Simulation summary

- orthorhombic zinc germanium nitride, (001) plane strained biaxially by -3%: PET-OMat-S (machine-learned potential) cell volume per atom 11.2 A^3/atom; vs experiment: unstrained ZnGeN2 (Pna21): volume 11.40 Å³/atom (diffraction)
- Au3Cu3Sb2 in Pmm2: LDA formation energy per atom 0.08 eV per atom
- Pb2Sn4S3Se3 in Pm, uniaxially strained by -0.5% along [001]: PET-OMat-S (machine-learned potential) cell volume per atom 27.2 A^3/atom
- Sb2SSeTe in R3m: PBE+D3 G_VRH 24.55 GPa, E_Hill 60.78 GPa, elastic modulus C11 88.64 GPa, elastic modulus C12 25.03 GPa, elastic modulus C13 23.85 GPa
- MnP-type nickel monosilicide, at 10 gigapascals: PET-MAD-S 1.6 (machine-learned potential) cell volume per atom 11.3 A^3/atom; vs experiment: NiSi (Pnma) at ambient pressure: volume 12.09 Å³/atom (diffraction)
- SrFeO2 in P4/mmm: PET-OMat-S (machine-learned potential) (remark: without LO-TO splitting) highest optical phonon frequency at Γ 449 1/cm
- alpha-iron(III) oxide in R-3c, (0001) plane strained biaxially by +1.5%: GGA-PBE cell volume per atom 10.3 A^3/atom; vs experiment: unstrained Fe2O3 (R-3c): volume 10.06 Å³/atom (diffraction)
- LiMnNBr in P-6m2, at 4 gigapascals: vdW-DF-cx mean density of states in a window of roughly ±0.2 eV centred on E_F 0.474 states/eV per atom, spin polarization ratio near the Fermi energy 9.74 %, maximum site-projected spin moment 3.743 μB
- marcasite-type RuSb2 in Pnnm, -0.75% biaxial strain in the (100) plane: PET-OMat-S (machine-learned potential) strain energy 1.475 meV/atom, mean in-plane normal stress in the tension-positive convention -1.467 GPa
- WGeSiO6 in P2, +1% biaxial strain in the (001) plane: GGA-PBE strain energy 1.114 meV/atom, mean in-plane normal stress in the tension-positive convention 1.287 GPa
- YSc4InN6 in Amm2, -2.4% biaxial strain in the (001) plane: GGA-PBEsol cell volume per atom 13.7 A^3/atom
- Cu2SiP2Cl2 in Fmm2: PBE+D3(BJ) cell volume per atom 20.9 A^3/atom
- Ti2PdZn in P4/mmm, (001) plane strained biaxially by -3%: GGA-PBEsol cell parameter a 3.094 angstrom, unit-cell edge length c 6.248 angstrom, density 7.429 g/cm3, mean distance to the closest neighbouring atom 2.684 angstrom, smallest first-neighbour distance of zinc 2.681 angstrom, longest Zn–neighbour distance in the first coordination sphere 3.124 angstrom
- LaPbAlTiO6 in F-43m, uniaxially strained by +1% along [001]: revPBE computed lowest direct bandgap 2.709 eV
- ZnAl2S4 (zinc thioaluminate), freestanding sheet: GGA-PBEsol (remark: doubtful) vacuum work function 3.27 eV
- GeSb2Se2Te2 in R-3m, at 4 gigapascals: GGA-PBE mean density of states in a window of roughly ±0.2 eV centred on E_F 0.456 states/eV per atom
- NbZr2TiO8 in C2/m: GGA-PBEsol cell volume per atom 11.9 A^3/atom
- KTaO3 in Pm-3m, -1.5% uniaxial strain along [111]: rVV10 computed lowest direct bandgap 2.725 eV; vs experiment: unstrained KTaO3 (Pm-3m): smallest direct gap 4.35 eV (single crystal, spectroscopic ellipsometry)
- Bi2S3 (bismuth(III) sulfide) in Pnma, uniaxially strained by -2% along [010]: PBE+D3(BJ) conduction-band effective mass 0.46 m₀; vs experiment: Bi2S3 (Pnma): electron mass 0.76 m_e (polycrystal, 3.4e+19 carriers per cm³, 295 K)
- ZrGeO4 (zirconium germanate) in I-4m2: GGA-PBE lowest ω_opt(Γ) (< 0 if imaginary) 140.3 1/cm
- ZrMoN2 in R-3m: GGA-PBE cell parameter a 3.198 angstrom, unit-cell edge length c 15.04 angstrom, density 8.049 g/cm3, mean distance to the closest neighbouring atom 2.228 angstrom, smallest first-neighbour distance of zirconium 2.238 angstrom, longest Zr–neighbour distance in the first coordination sphere 2.238 angstrom
- Sc2Ni2Sn in P4/mbm, +1.5% uniaxial strain along [001]: LAK mean density of states in a window of roughly ±0.2 eV centred on E_F 0.647 states/eV per atom
- In3GaSbAs3 in Pmm2: r²SCAN density 5.514 g/cm3, mean distance to the closest neighbouring atom 2.618 angstrom, cell parameter a 4.310 angstrom, b lattice parameter 4.335 angstrom, unit-cell edge length c 12.26 angstrom, avg. NN distance at the Sb site (4 neighbors) 2.718 angstrom
- ZrTi2Zn2Sn2 in Fmmm, (010) plane strained biaxially by -3%: GGA-PBE strain energy 28.30 meV/atom, mean in-plane normal stress in the tension-positive convention -8.348 GPa
- Rb2WCl6 in Fm-3m: PW91 mean density of states in a window of roughly ±0.2 eV centred on E_F 1.341 states/eV per atom
- HfSi5C6 in P3m1: GGA-PBE conduction-band effective mass 1.31 m₀
- WC (tungsten carbide) in P6_3mc: LDA Fermi-level density of states 0.375 states/eV per atom
- PbZnSb4O12 in P-31m: GGA-PBEsol conduction-band effective mass 0.32 m₀
- HfTiO4 (hafnium titanate) in Cm: PW91 computed VBM–CBM gap 3.14 eV; vs experiment: HfTiO4 (orthorhombic, Pbcn): optical gap 3.42 eV (nanostructure, nanocrystalline sputtered film, allowed indirect transition, optical transmission)
- BaSrZr2O6 in P4/mmm, (001) plane strained biaxially by +1.2%: PET-OMat-S+D3(BJ) (machine-learned potential) cell volume per atom 14.9 A^3/atom
- ZrCrN2 in P-3m1, in the unit cell of ZrMoN2: GGA-PBEsol mean distance to the closest neighbouring atom 2.171 angstrom, avg. NN distance at the Cr site (6 neighbors) 2.105 angstrom
- RbNa5S6 in Amm2, +1.5% biaxial strain in the (010) plane: PET-OMat-S+D3(BJ) (machine-learned potential) cell volume per atom 24.0 A^3/atom